Calculated properties

HSE06 predicts that Cs4NiPtAs4 (Pnnm) has a calculated bandgap of 1.50 eV. HSE06 gives ZnCoO3 (C2/c) a calculated bandgap of 2.00 eV. HSE06+D3 gives YBiO4 (P4212) a calculated bandgap of 2.61 eV. HSE06 predicts that Zn3N2 (Ia-3) has a calculated bandgap of 0.88 eV. In experiments on Zn3N2 (cubic anti-bixbyite, Ia-3), the band gap is 1.15 eV (film, optical transmittance and reflectance). r²SCAN gives Y6MoSb2 (P-62m) (no spin) a calculated bandgap of 0.00 eV. HSE06 gives Hf2TaO2N3 (Cmcm) a calculated bandgap of 3.04 eV. HSE06 predicts that GdFeO3-type YTiO3 has a calculated bandgap of 2.08 eV. As measured, it has a band gap of 0.6 eV (single crystal, 4 K, absorption onset). HSE06 gives Li3Ga3N4 (I-42m) a calculated bandgap of 3.21 eV. an optimally tuned hybrid with spin-orbit coupling predicts that Li2SiTeSe2 (Cmc21) has a calculated bandgap of 3.35 eV. HSE06 predicts that Rb2PtI6 (Fm-3m) has a calculated bandgap of 0.98 eV. Measurements on it find an optical gap of 1.33 eV (powder). HSE06 predicts that KZn2H5 (Pnma) has a calculated bandgap of 4.79 eV. HSE06 predicts that Sr7Si21N32 (Pm) has a calculated bandgap of 3.16 eV. r²SCAN predicts that Ba10CuB5N12 (C2/m) has a calculated bandgap of 1.26 eV. HSE06 gives CaAu2Te2 (I41/amd) a calculated bandgap of 1.83 eV. r²SCAN gives Ta2W4Mo3 (I4mm) a calculated bandgap of 0.00 eV. HSE06 gives distorted perovskite strontium hafnium sulfide a calculated bandgap of 2.32 eV.